DFT results

SevenNet-0 (machine-learned potential) run on AsIn4PSb2 (No. 39) finished: formation enthalpy = -0.15 eV atom⁻¹
DFT (LDA) run on ClHNa2 (No. 166) finished: softest optical mode frequency at q = 0 (negative if unstable) = 140.5 cm^-1
LAK run on Ba3HfO9Ti2 (No. 25) (remark: doubtful) finished: harmonic mean of the directional hole effective masses = 1.333 m0
DFT-r2SCAN run on Ba2H3NO6 (No. 189) finished: harmonic mean of the directional hole effective masses = 1.405 m0
SevenNet-0 (machine-learned potential) run on AlNi4Y (No. 187), +1% biaxial strain parallel to (10-10) finished: V/N = 14.4 Å3/atom
PET-MAD-S 1.6 (machine-learned potential) run on LaYPt4Si4 (P4mm) (remark: without LO-TO splitting) finished: highest-frequency Γ mode without LO–TO splitting = 368 cm^-1
DFT (LDA) run on CNRuTi (No. 160) finished: formation enthalpy = -0.74 eV atom⁻¹
DFT (LDA) run on rock-salt magnesium oxide, under biaxial strain of +2.4% in the (001) plane, other dimensions fixed finished: harmonic mean of the directional hole effective masses = 0.828 m0, E_strain = 12.25 meV atom⁻¹, half-trace of the in-plane stress tensor (compression negative) = 8.305 GPa
DFT-PBEsol run on Co3Sn4V4 (No. 156), at the lattice parameters of Co3Ni4Sn4 finished: average nearest-neighbour interatomic distance = 2.484 Å, mean radius of the first coordination shell around the vanadium site = 2.716 Å
rev-vdW-DF2 run on SrPdCdGa2 (P4/nmm) (remark: doubtful: it includes the strain energy of another functional's geometry) finished: formation enthalpy = -0.55 eV atom⁻¹
DFT-PBEsol run on B2CoNi2Pt (No. 42) finished: magnetization M = 0.15 μB per atom
MACE-MPA-0 (machine-learned potential) run on LiRh2Si2 (No. 127) finished: V/N = 13.6 Å3/atom
DFT (LDA) run on Lu2Si2O7 (Fd-3m) finished: theoretical bandgap energy = 4.95 eV [experiment: Lu2Si2O7 (C2/m): optical gap 7.15 eV (10 K, exciton peak in synchrotron VUV luminescence excitation)]
DFT-r2SCAN run on AlO5ScZr (No. 38), P = 6 GPa finished: V/N = 12.0 Å3/atom
DFT (LDA) run on GeSb2Te4 (GST124), 2D slab (remark: without LO-TO splitting) finished: highest-frequency Γ mode without LO–TO splitting = 192 cm^-1
DFT-PBEsol run on 15R-zinc sulfide, P = 3 GPa finished: lattice constant a = 3.741 Å, c-axis lattice parameter = 45.93 Å, density ρ = 4.361 g/cm³, average nearest-neighbour interatomic distance = 2.292 Å, min. S–1NN distance = 2.291 Å, longest center-to-vertex distance in the S coordination polyhedron = 2.296 Å [experiment: ZnS (15R, R3m) at ambient pressure: a = 3.82, c = 46.8 Å (hexagonal axes); ZnS (wurtzite 2H, P63mc) at ambient pressure: density 4.09 g/cm³ (X-ray density)]
DFT-PBE run on In3Ga2P5 (I-4m2), +2.4% uniaxial strain along [100], other dimensions held finished: theoretical minimum direct energy gap = 0.496 eV
GFN1-xTB (tight binding) run on zinc-blende GeSi (No. 216), -0.8% biaxial strain parallel to (110) finished: V/N = 22.9 Å3/atom
DFT-r2SCAN run on Ag2Cu4NiPt (No. 123), under biaxial strain of +2.4% in the (001) plane, other dimensions fixed finished: density of states within about 0.4 eV of the Fermi energy = 0.421 states/eV per atom
DFT-PBE run on CdS (cadmium sulfide) (No. 186) finished: G_Hill = 17.49 GPa, Hill-averaged Young's modulus = 47.29 GPa, elastic modulus C11 = 78.55 GPa, elastic modulus C12 = 45.02 GPa, elastic modulus C13 = 36.55 GPa [experiment: CdS (hexagonal, P63mc): shear modulus 15 GPa (293 K, polycrystal average from single-crystal data), Young's modulus 42 GPa (polycrystal, 293 K)]
r²SCAN+rVV10 run on Mo2STe3 (No. 44), under biaxial strain of +1% in the (010) plane, other dimensions fixed finished: harmonic mean of the directional hole effective masses = 1.314 m0, E_strain = 2.437 meV atom⁻¹, half-trace of the in-plane stress tensor (compression negative) = 1.743 GPa
PW91 run on CaO6PbTiZr (No. 216) finished: theoretical minimum direct energy gap = 2.503 eV
DFT-PBE run on CdCl8Na6 (No. 225) finished: formation enthalpy = -1.71 eV atom⁻¹
DFT (LDA) run on PbSSeSn, 2D slab (remark: doubtful: the k-points may have missed a band edge, or a crossing of bands) finished: theoretical bandgap energy = 0.90 eV